First-principles data

Within optB88-vdW, KCo2Ga9 (space group No. 191) is found to have a formation enthalpy of -0.25 eV per atom.
Within PBEsol, Ni2GeSi (space group No. 26) (+1.5% biaxial strain parallel to (001)) is found to have a lattice parameter a of 3.475 Å, a b of 5.709 Å, a c lattice constant of 5.110 Å, a ρ of 7.146 g/cm^3, an average nearest-neighbour interatomic distance of 2.296 Å and a shortest center-to-vertex distance in the Ni coordination polyhedron of 2.271 Å.
Hg3SeTe2 (space group No. 156) (-1.2% axial strain in the [0001] direction) was studied in PET-OMAD-S (machine-learned potential), where its strain energy per atom equals 0.652 meV/atom and its uniaxial stress (+ tensile, − compressive) equals -0.546 GPa.
When MnNi2In (Fm-3m) is measured, the ordered moment is 3.7 μB (for Mn, 15 K, XMCD). MnNi2In (space group No. 225) was studied in PBEsol, where its density of states within about 0.2 eV of the Fermi energy equals 0.699 states/eV per atom, its average Fermi velocity equals 4.593 10⁵ m/s, its spin polarization near the Fermi level equals -34.12 % and its largest single-site spin moment (m_max) equals 3.561 Bohr magnetons.
Cs4Rb2Fe2O5 (space group No. 12) was studied in r2SCAN, where its largest single-site spin moment (m_max) equals 3.480 Bohr magnetons.
Within TPSS, HfTi (space group No. 221) is found to have a computed band gap of 0.00 eV.
RbSb2 (space group No. 12) was studied in LDA, where its volume equals 37.8 Å3/atom.
alpha-LiAlO2 (space group R-3m) (+1% biaxial strain in the (11-20) plane) was studied in GW (G0W0@PBE), where its computed band gap equals 9.49 eV.
Within MACE-MPA-0+D3(BJ) (machine-learned potential), Cd4Zn4STe7 (space group No. 8) is found to have a B0 of 45 GPa.
Within PBE, PtCo3Si4 (space group Amm2) is found to have a magnetic moment per atom of 0.20 μB per atom.
Within optB88-vdW, PdTeSe (space group No. 156) is found to have a formation enthalpy of -0.26 eV per atom.
Rb2Pd3S4 (space group No. 69) was studied in HSEsol, where its computed lowest direct band-gap energy E_dir equals 2.301 eV.
Within PBE+U, Rb3NiV2O8 (space group P-3m1) is found to have a formation enthalpy of -2.08 eV per atom.
As measured, HfO2 (P21/c) has a highest zone-centre phonon of 773 cm⁻¹ (Raman scattering). cubic HfO2 (space group Fm-3m) was studied in PBEsol (remark: without LO-TO splitting), where its highest-frequency Γ mode without LO–TO splitting equals 590 cm^-1.
Ga2AlP2As (space group No. 156) (-3.6% biaxial strain parallel to (0001)) was studied in PET-OMAD-S (machine-learned potential), where its volume equals 19.9 Å3/atom.
Cd4HgTe5 (space group No. 82) (+1% biaxial strain parallel to (001)) was studied in PBEsol, where its strain energy per atom equals 0.842 meV/atom and its avg. in-plane stress (+ = tension) equals 0.390 GPa.
HfSnS4 (space group No. 156) (+1% biaxial strain parallel to (0001)) was studied in PBE0, where its computed band gap equals 2.56 eV.
Within HSE06@PBE, W4SSe7 (space group No. 156) (uniaxial ε_[1-100] = +3.6%, ε⊥ = 0) is found to have a computed band gap of 1.03 eV.
Within SevenNet-l3i5+D3(BJ) (machine-learned potential), K4SbTaO6 (space group P3) is found to have an arithmetic mean of the Voigt and Reuss shear moduli of 17.17 GPa, a VRH Young's modulus of 45.44 GPa, an elastic tensor component C11 of 83.97 GPa, an elastic tensor component C12 of 37.07 GPa, an elastic tensor component C13 of 5.99 GPa and an elastic tensor component C33 of 119.4 GPa.
Within PET-OMAD-S (machine-learned potential), KYCu10 (space group No. 191) is found to have a B0 of 98 GPa.
A sheet of SnZrSe2Te2 was studied in MS2, where its WF equals 5.61 eV.
Measurements on CaTiO3 (perovskite, orthorhombic, Pnma) find a formation enthalpy of -1661 kJ/mol (298 K). Within r2SCAN, tetragonal calcium titanate perovskite (remark: doubtful: it includes the strain energy of another functional's geometry) is found to have a formation enthalpy of -3.45 eV per atom.
Within PBE0, GeSi2O6 (space group No. 21) is found to have a computed lowest direct band-gap energy E_dir of 7.463 eV.
YSc2InN4 (space group No. 119) (-2% axial strain in the [001] direction) was studied in LDA, where its strain energy per atom equals 5.026 meV/atom and its uniaxial stress (+ tensile, − compressive) equals -6.893 GPa.